DFT results

Task: estimate the PBEsol result for Ru substituting for Fe in MnFeIr2Co2Ga2 in P-4m2 (1 in 4).
Answer: cell length a 4.151 Å, unit cell dimension c 5.873 Å, mean dopant–neighbour distance over the 8 closest atoms 2.561 Å and relative change in mean atomic volume 0.966 %

Task: estimate the r²SCAN result for H replacing O (4-fold site) in hexagonal gadolinium(III) oxide (substitution level 1/18) (remark: doubtful: the cell isn't fully relaxed).
Answer: total spin magnetic moment of the cell 85 μ_B and maximum atom-resolved spin moment 6.965 μ_B

Q: What does MS-PBEl give for neutral B at an interstitial site in face-centered cubic zirconium (27-atom simulation cell, with respect to the elemental phases) (remark: doubtful: it includes the strain energy of another functional's geometry)?
A: The defect formation energy is -0.58 eV.

Task: estimate the PET-OMat-S (machine-learned potential) result for CsPbBiCl6 in P312 (remark: without LO-TO splitting).
Answer: top zone-centre optical mode 233 cm^-1

Task: estimate the rMS-RPBEl result for a neutral Al vacancy (next to 3 Al, 4 Pt and 3 Ru) in Ru3Pt4NiAl4 in Cm (36-atom cell, from the pure elements) (remark: doubtful: it includes the strain energy of another functional's geometry).
Answer: defect formation energy 1.48 eV

Q: What does PBEsol give for the (100) surface of CdHg2SeTe2 in Cmc2_1, #36 (6.7-Å-thick slab)?
A: The VBM depth below vacuum is 5.49 eV.

Q: What does HSE06 give for Ge replacing In (site 2 of 2) in BaIrIn2 in R3m, #160 (substitution level 1/16)?
A: The energy of substitution is -0.13 eV.

Q: What does r2SCAN+D4+SOC give for CuGa2Te4 in I-42m, #121?
A: The mean density of states in a window of roughly ±0.2 eV centred on E_F is 0.449 states/eV per atom.

Q: What does PBEsol give for BaPt3Cu2 in P6/mmm, #191?
A: The mean density of states in a window of roughly ±0.4 eV centred on E_F is 0.515 states/eV per atom.

Q: What does HSE06 give for the (001) surface of rubidium ozonide in P2_1/c, #14 (11.2-Å-thick slab)?
A: The EA is 3.39 eV.

Q: What does PBEsol give for IrNi6Cu2Ag3 in Immm, #71?
A: The theoretical density is 11.09 g/cm3, the mean nearest-neighbor separation is 2.556 Å, the cell length a is 3.699 Å, the unit-cell parameter b is 7.249 Å, the unit cell dimension c is 11.11 Å and the Cu–neighbour distance averaged over the 12 closest atoms is 2.601 Å.

Q: What does PBEsol give for Cd substituting for Sn (next to 3 Au and 1 Sb) in Au2Sn2Sb in Cmc21 (1 in 12)?
A: The mean density of states in a window of roughly ±0.4 eV centred on E_F is 0.380 states/eV per atom.

Task: estimate the r²SCAN result for Pb2CdSnTe4 in P2/m.
Answer: formation energy per atom -0.41 eV/atom

Task: estimate the r²SCAN result for a neutral vacancy on the In sublattice (site 3 of 3) in Sc2In3Ga3N8 in P3m1, #156 (48-atom simulation cell).
Answer: calculated energy gap between occupied and unoccupied states 0.189 eV

Task: estimate the HSE06+D3 result for an atomically thin sheet of MgBrAt in C2/m, #12 (1 ML).
Answer: calculated E_gap 3.94 eV

Q: What does PET-OMat-S (machine-learned potential) give for neutral antisite Au on the Pt sublattice in PtAu in P6_3/mmc, #194 (Pt-rich environment, 48 atoms per supercell)?
A: The defect formation energy is -0.05 eV.

Task: estimate the PBEsol result for Ir replacing Ta in rhombohedral double perovskite Ba2BiTaO6 (substitution level 1/4).
Answer: calculated largest E_g near the Fermi energy 1.398 eV and calculated energy gap between occupied and unoccupied states 0.000 eV
Experimentally, Ba2BiTaO6 (R-3) has a band gap of 3.2 eV (film, 40 nm, optical absorption).

Q: What does r2SCAN+SOC give for Cd replacing Ca in ordered Ba0.5Sr0.25Ca0.25 in F-43m, #216 (substitution level 1/8)?
A: The mean density of states in a window of roughly ±0.4 eV centred on E_F is 1.375 states/eV per atom.

Task: estimate the PBEsol result for Se replacing O (10-fold site) in strontium uranate in R-3m, #166 (substitution level 1/16).
Answer: cell length a 4.216 Å, unit cell dimension c 17.72 Å, mean dopant–neighbour distance over the 10 closest atoms 2.940 Å and relative change in mean atomic volume 12.62 %

Q: What does r²SCAN give for Ge replacing Al (next to 8 Al and 4 V) in TaVAl6 in P4/mmm, #123 (4.17% Ge substitution)?
A: The cell length a is 3.790 Å, the unit cell dimension c is 8.378 Å, the mean dopant–neighbour distance over the 12 closest atoms is 2.750 Å and the relative change in mean atomic volume is 0.010 %.

Task: estimate the rVV10 result for a sheet of Ti2Sn3Se10 in C2/m (2 layers) (remark: doubtful: the cells may differ in a second way, such as a distortion that only some of them made, so their differences needn't come from the stated change).
Answer: mean density of states in a window of roughly ±0.2 eV centred on E_F 0.264 states/eV per atom

Task: estimate the PBEsol result for Hf4C3Sb in P6_3/mmc, #194 (remark: doubtful).
Answer: mean density of states in a window of roughly ±0.4 eV centred on E_F 0.331 states/eV per atom

Task: estimate the HSE06 result for Ba4ScBi3O12 in Im-3m.
Answer: mean density of states in a window of roughly ±0.4 eV centred on E_F 0.126 states/eV per atom

Task: estimate the BLYP result for the (110) surface of Mg2TaN3 in C2/c, #15 (5.0-Å-thick slab).
Answer: calculated E_gap 1.91 eV

Q: What does MACE-MPA-0 (machine-learned potential) give for AgBO2 in C2/c?
A: The mean atomic volume is 12.9 Å3/atom.

Q: What does r²SCAN give for Cs2NaTiF6 in Fm-3m?
A: The net spin moment is 0.10 μB/atom.

Q: What does MS0 give for Ti2CoIrGe2 in Pmc2_1, #26 (remark: doubtful: it includes the strain energy of another functional's geometry)?
A: The formation energy per atom is -0.75 eV/atom.

Q: What does rSCAN give for the (010) surface of Cs2TlSb in P2_1/m, #11 (4.7-Å-thick slab)?
A: The VBM depth below vacuum is 3.01 eV.

Task: estimate the AM05 result for substitutional La in bcc tungsten (12.5% La substitution).
Answer: mean density of states in a window of roughly ±0.4 eV centred on E_F 0.620 states/eV per atom

Task: estimate the M06-SX result for Cu2NiSiO5 in C2/m, #12.
Answer: calculated E_gap 4.06 eV

Q: What does LDA give for Ca replacing Y in YPb3 in Pm-3m, #221 (12.5% Ca substitution) (remark: doubtful)?
A: The mean density of states in a window of roughly ±0.4 eV centred on E_F is 0.494 states/eV per atom.

Q: What does TM give for TiIrCo4 in F-43m, #216 (remark: doubtful)?
A: The net spin moment is 1.04 μB/atom.